Q: What does HISS give for Au$_4$Y$_4$SiGe$_3$ (No. 8) (ε$_{biax}$ = +2.4% in the (010) plane)?
A: The calculated band gap E$_g$ is 0.00 eV.

Q: What does SevenNet-l3i5 (machine-learned potential) give for Pb2CdSnSe4 (R-3m)?
A: The polycrystalline shear modulus in the Voigt-Reuss-Hill approximation is 19.68 GPa, the E$_{Hill}$ is 52.40 GPa, the C$_{11}$ is 74.44 GPa, the C$_{12}$ is 38.81 GPa, the C$_{13}$ is 41.73 GPa and the C$_{33}$ is 71.91 GPa.

Q: What does PBEsol give for BiOF (R-3m)?
A: The mass per unit volume is 8.847 g/cc, the mean nearest-neighbour (NN) spacing is 2.330 Å, the a-axis length is 3.966 Å, the lattice parameter c is 20.17 Å and the mean bond length between the Bi site and its 8 nearest neighbours is 2.463 Å.
As measured, BiOF (E0_1 type, P4/nmm) has a density of 9.1 g/cm³.

Q: What does PBEsol give for a sheet of PbI2 (+0.5% biaxial strain in its plane)?
A: The valence band maximum below the vacuum level is 6.35 eV.

Task: estimate the MGGAC result for Sr2OTe (P4/nmm) (at 2 GPa).
Answer: photon energy at which the absorption coefficient reaches 10 μm⁻¹ 3.843 eV, R(589 nm) 14.25 %, n at 589 nm 2.213, extinction coefficient k at 589 nm 0.000, n at 193 nm 2.465 and extinction coefficient k at 193 nm 1.266

Task: estimate the PET-OMat-S (machine-learned potential) result for AuRuBa$_2$ (No. 160).
Answer: C$_{11}$ 62.89 GPa, C$_{12}$ 38.36 GPa, C$_{13}$ 2.46 GPa, C$_{33}$ 7.30 GPa and C$_{44}$ -1.31 GPa

Q: What does PET-OMAD-S (machine-learned potential) give for BaTiSe3 (P63/mmc) (-2% uniaxial strain along [0001])?
A: The energy relative to the unstrained structure is 2.686 meV per atom and the uniaxial tensile stress (negative in compression) is -1.783 GPa.

Q: What does PBEsol give for Ru$_3$AgNi$_2$Pt$_2$ (No. 107) (remark: doubtful: it relaxed to a cell whose proportions differ from the given one's by over 8%)?
A: The density of electronic states g(E) within roughly 0.4 eV on either side of the Fermi level is 1.508 states/eV per atom.

Task: estimate the r2SCAN result for Pt$_2$NiRh$_{21}$ (No. 71).
Answer: net magnetic moment μ 0.16 μ_B/atom

Q: What does r2SCAN give for MoW3Rh8 (P-1)?
A: The volume per atom is 14.2 Å³ per atom.

Q: What does vdW-DF-C09 give for RePd5Si (P4/mmm)?
A: The density of electronic states g(E) within roughly 0.2 eV on either side of the Fermi level is 0.850 states/eV per atom, the DOS spin polarization near E$_F$ is 33.28 % and the largest single-site spin moment (m$_{max}$) is 1.535 Bohr magnetons.

Task: estimate the PET-OMat-S (machine-learned potential) result for Cs3Rb2CuSbAs (R3m).
Answer: lowest zone-center optical phonon frequency (negative if imaginary) 33.33 cm-1

Q: What does r2SCAN give for Pt$_2$TaS$_4$Te$_2$ (No. 12) (ε$_{biax}$ = +3% in the (001) plane)?
A: The volume per atom is 24.5 Å³ per atom.

Q: What does HSE06+BSE give for SnScIO$_6$ (No. 149)?
A: The median ħω of optical transitions is 5.741 eV.

Q: What does r2SCAN give for Al$_4$In$_2$As$_5$P (No. 156) (in the Ga$_2$Al$_4$As$_5$P lattice)?
A: The bulk modulus B is 97 GPa.

Q: What does PBEsol give for Ga$_2$AlAg$_3$S$_6$ (No. 159)?
A: The m$_e$* is 0.33 m0.

Task: estimate the HSE06 result for Ni$_3$Pd$_3$Co$_4$ (No. 156) (ε_[11-20] = -2%, uniaxial).
Answer: net magnetic moment μ 1.13 μ_B/atom

Q: What does HSE06 give for Co$_6$CrV (No. 187) (remark: doubtful: it includes the strain energy of another functional's geometry)?
A: The formation energy is 0.71 eV/atom.

Q: What does PBEsol give for ScCd$_2$CuTe$_4$ (No. 121)?
A: The m$_e$* is 0.51 m0.

Q: What does r2SCAN give for Li3NbO4 (I-42m)?
A: The hole effective mass m$_h$* harmonically averaged over directions is 2.203 m0.

Task: estimate the PBEsol result for Sn$_4$CoLa (No. 63).
Answer: calculated band gap E$_g$ 0.00 eV

Task: estimate the PBEsol result for BiSnCsBr$_6$ (No. 149).
Answer: polycrystalline shear modulus in the Voigt-Reuss-Hill approximation 2.35 GPa, E$_{Hill}$ 6.52 GPa, C$_{11}$ 17.12 GPa, C$_{12}$ 13.40 GPa and C$_{13}$ 7.68 GPa

Task: estimate the r²SCAN+rVV10 result for alpha-CF4 (C2/c) (at 6 GPa).
Answer: calculated smallest valence-to-conduction band gap at the same k-point 11.10 eV

Q: What does PBEsol give for NiAs-type PtBi (P63/mmc)?
A: The volume per atom is 22.6 Å³ per atom.
In the lab, it shows a volume of 22.13 Å³/atom (diffraction).